Compound	Case	Theory	Calculated lowest direct bandgap [eV]	expt.
m-ZrO2	(010) surface plane, 7.8 Å slab	vdW-DF-cx	2.303	bulk ZrO2 (monoclinic, P21/c): smallest direct gap 5.3 eV (electron energy loss spectroscopy)